DFT results

In4As3P in P-43m by HSE06 hybrid DFT => calculated E_g 0.65 eV
LiScB2O5 in P-1 by HSE06 hybrid DFT => calculated E_g 5.81 eV
Mg16HfSn15P32 in I-4 by r2SCANh => calculated E_g 2.24 eV
BaSnO2 in Pmmn by HSE06 hybrid DFT => calculated E_g 2.10 eV
Cu₂ZnSiTe₄ in I-4, spin-restricted by HSE06 hybrid DFT => calculated E_g 1.42 eV; vs experimental value: Cu2ZnSiTe4 (tetragonal, I-42m): band gap = 1.47 eV
BaCaSn in Pnma by G0W0 with spin-orbit coupling => calculated E_g 0.69 eV
Mo₁₁OsSi₂₄ in P1 by HSE06 hybrid DFT => calculated E_g 0.34 eV
As₂Te₂S in R-3m by DD-RSH-CAM with spin-orbit coupling => calculated E_g 0.69 eV
Cs₃InF₆ in Fm-3m by HSE06 hybrid DFT => calculated E_g 7.20 eV
cubic hafnium dioxide in Fm-3m by HSE06 hybrid DFT => calculated E_g 5.41 eV; vs experimental value: HfO2 (monoclinic, P21/c): band gap = 5.8 eV
SmCo₄Sn₆ in I-42m by r2SCAN+rVV10 (remark: 4f levels left out) => calculated E_g 0.00 eV
Mg₂ZnN₂ in I4/mmm by HSE06 hybrid DFT => calculated E_g 1.33 eV
Y₂W₂O₇ in Cm by HSE06 hybrid DFT => calculated E_g 0.83 eV
ScSb₃Te₆ in R-3m by DD-r2SCANH with spin-orbit coupling => calculated E_g 0.78 eV
K2ZnSe2 in Ibam by r2SCAN+rVV10 => calculated E_g 2.80 eV; vs experimental value: band gap = 3.4 eV (powder, diffuse reflectance)
ZnGaPS in P3m1 by HSE06 hybrid DFT => calculated E_g 2.09 eV